DFT results

| compound | space group | functional | remark | average volume per atom [A^3/atom] | experimental value |
|---|---|---|---|---|---|
| Sc₄AsTe₄ | C2/m, No. 12 | PET-OMat-S (machine-learned potential) | - | 27 | - |
| Al₃Cu₂Ni₃ | P-1, No. 2 | PBEsol | - | 12 | - |
| monocalcium aluminate | P2₁/m, No. 11 | HSE06 | - | 10 | CaAl2O4 (P21/c): volume = 12.76 Å³/atom (diffraction) |
| InZn₂Sb₂ | P-3m1, No. 164 | PET-OMAD-S (machine-learned potential) | - | 24 | - |
| VTaCs₂Cl₁₂ | P2/m, No. 10 | PBEsol | - | 31 | - |
| Hf₃S₃Se₂Te | Cm, No. 8 | rev-vdW-DF2 | - | 25 | - |
| Co₅NbSc₄ | P4/mmm, No. 123 | r2SCAN | - | 15 | - |
| Hf2N | Pnnm | PET-OMat-S (machine-learned potential) | doubtful: it relaxed to a cell whose proportions differ from the given one's by over 8% | 15 | - |
| Al₄Pt₂TaTi | Pmm2, No. 25 | PBEsol | - | 16 | - |
| LaH₂I | P-3m1, No. 164 | r2SCAN+D3(BJ) | - | 21 | - |
| 2H-vanadium disulfide | - | rev-vdW-DF2 | - | 17 | - |
| NbPd | C2/m | PET-MAD-S 1.6 (machine-learned potential) | - | 16 | - |